Calculated properties

- beta-hafnium molybdate (No. 15): r2SCAN computed VBM–CBM gap 3.32 eV
- Rb₂Pd₃S₄ (No. 180): HSEsol computed VBM–CBM gap 2.39 eV
- barium tellurite (BaTeO₃) (No. 11): DD-r²SCANH with spin-orbit coupling computed VBM–CBM gap 4.93 eV [observed: band gap = 3.7 eV (powder, diffuse reflectance)]
- CsLuCdTe3 (Cmcm): HSE06 computed VBM–CBM gap 2.25 eV
- VReCl6 (P-1): r²SCAN+U+rVV10 computed VBM–CBM gap 1.52 eV
- KCuThSe3 (Cmcm): PBE computed VBM–CBM gap 1.70 eV
- SrRuOsO₆ (No. 149): r2SCAN computed VBM–CBM gap 0.37 eV
- AgF3 (C2221): HSE06 computed VBM–CBM gap 1.50 eV
- KSb₂O₃I (No. 160): HSE06 computed VBM–CBM gap 3.32 eV
- K₃ReO₄ (No. 121): r²SCAN+rVV10 computed VBM–CBM gap 2.47 eV
- NaLiAl₂Te₄ (No. 121): HSEsol computed VBM–CBM gap 2.10 eV
- RaS·8H₂O (No. 3): r²SCAN+rVV10 computed VBM–CBM gap 4.12 eV
- K₂GeTeO₆ (No. 146): r²SCANh computed VBM–CBM gap 4.72 eV
- SrPb₂TeO₆ (No. 148): HSE06 computed VBM–CBM gap 4.29 eV
- Ca₃ZnSi₅O₁₄ (No. 150): HSE06 computed VBM–CBM gap 6.12 eV
- HgCdS₂ (No. 115): HSE06 with spin-orbit coupling computed VBM–CBM gap 1.18 eV
- germanium difluoride (GeF₂) (No. 62): HSE06 computed VBM–CBM gap 5.12 eV
- matlockite-type barium fluoride chloride (No. 129): DD-r²SCANH with spin-orbit coupling computed VBM–CBM gap 8.62 eV
- RbKP₂O₆ (No. 5): HSE06 computed VBM–CBM gap 7.07 eV
- Ca₂MgP₂ (No. 14): HSE06 computed VBM–CBM gap 2.20 eV
- K₅Cu₄O₇(O₂) (No. 1): r2SCAN computed VBM–CBM gap 0.00 eV
- KInS₂ (No. 166): HSE06 computed VBM–CBM gap 2.92 eV
- CsBaRhH6 (F-43m): HSE06 computed VBM–CBM gap 4.02 eV
- ZrIBr (No. 11), no spin: HSEsol computed VBM–CBM gap 0.63 eV
- Pd5Br2Cl8 (Cm): r²SCAN+rVV10 computed VBM–CBM gap 0.79 eV
- GeReO4 (I41md): HSE06 computed VBM–CBM gap 1.22 eV
- EuRhAsH (No. 129): r2SCAN computed VBM–CBM gap 0.00 eV
- LaCuS₂ (No. 205): HSE06 computed VBM–CBM gap 2.82 eV
- Cs₃InAs₂ (No. 72): r²SCAN+rVV10 computed VBM–CBM gap 0.82 eV
- Rb₂Pb₃O₇ (No. 12): HSE06 computed VBM–CBM gap 1.41 eV
- AlSiCN (No. 156): HSEsol computed VBM–CBM gap 3.40 eV
- Na₂ZnSi (No. 63): r2SCAN computed VBM–CBM gap 0.00 eV